arsenopyrite-type RuSbS / r²SCAN+rVV10 / rigidity modulus: 99 GPa / E-modulus: 243 GPa
LaPtNbO6 in Pc / r2SCAN meta-GGA / atomic volume: 12.8 A^3/atom
Mg3MoN4 in P-1, (10-1) surface / r2SCAN meta-GGA / E_surf: 0.96 J/m²
TiV2C in P4/nmm, (110) surface / r2SCAN meta-GGA / E_surf: 2.19 J/m²
Sc₂Zr₂Ta₇C₉(2̄11) slab in P1̄, triclinic / r2SCAN meta-GGA / E_surf: 1.98 J/m²
LaMnF6 in P42/m / r²SCAN+U / largest site-resolved magnetic moment: 3.29 μB / magnetic polarization J: 0.00 T / lowest energy among non-FM spin configurations, referenced to FM: -1 meV per magnetic atom
CrO₂ (chromium(IV) oxide) in I4̄2d, tetragonal / r²SCAN+U / net magnetization: 0.67 Bohr magnetons per atom [measured: CrO2 (P42/mnm): saturation moment per atom 0.67 μB (approximate)]
Ca₄NiO₅ in P3̄m1, trigonal / r²SCAN+U / E_form: -2.83 eV/atom
CoMn2O5 in Imma / r²SCAN+U / net magnetization: 0.38 Bohr magnetons per atom
ZrMn₂GaGe in I4mm, tetragonal / r2SCAN meta-GGA / mass density: 6.92 g/cc / atomization energy per atom: 4.16 eV/atom / N(E_F): 0.502 per eV per atom
Hf2S5 in P21/m / r²SCAN+rVV10 / mass density: 5.75 g/cc / formation energy ΔE_cp relative to the most competing phases: 2 meV/atom / atomization energy per atom: 5.68 eV/atom
Y₄B₃ in Pmmm, orthorhombic, spin-restricted / r2SCAN meta-GGA / atomic volume: 20.1 A^3/atom
PtSi₂As₄ in R3̄m, rhombohedral / r²SCAN+rVV10 / E_form: -0.18 eV/atom
LiCu5Al6Te12 in P2221 / HSE06 hybrid DFT / calculated band gap: 2.32 eV
GaSe (gallium monoselenide) in I4̄, tetragonal / vdW-DF-cx / mass density: 5.45 g/cc / formation energy ΔE_cp relative to the most competing phases: 129 meV/atom [measured: GaSe (hexagonal, layered): density 5.03 g/cm³]
β-niobium hemicarbide / r2SCAN meta-GGA / atomic volume: 14.1 A^3/atom
Hf₂GeN₄ in P2₁/m, monoclinic / r2SCAN meta-GGA / E_form: -1.31 eV/atom
Y₂Zr₂O₇ (yttrium zirconate) in P1, triclinic / r2SCAN meta-GGA / rigidity modulus: 68 GPa / E-modulus: 178 GPa
Bi₂I in Cmcm, orthorhombic / r²SCAN+rVV10 / net magnetization: 0.00 Bohr magnetons per atom
chalcopyrite silver gallium disulfide in I4̄2d, tetragonal / r2SCAN meta-GGA / atomic volume: 21.5 A^3/atom [measured: volume 21.15 Å³/atom (diffraction)]
CaPbCu₂F₈ in P4/mcc, tetragonal / r²SCAN+U / bulk modulus K: 82 GPa
MgBe8C3N2 in P-3m1 / r²SCAN+rVV10 / calculated band gap: 2.10 eV
La₂TbTiO₆ in P2₁/c, monoclinic / r²SCAN+U (remark: 4f moments left out) / largest site-resolved magnetic moment: 0.66 μB / magnetic polarization J: 0.00 T / lowest energy among non-FM spin configurations, referenced to FM: -7 meV per magnetic atom
LuOsPd in Imma, orthorhombic / r2SCAN meta-GGA / E_form: -0.50 eV/atom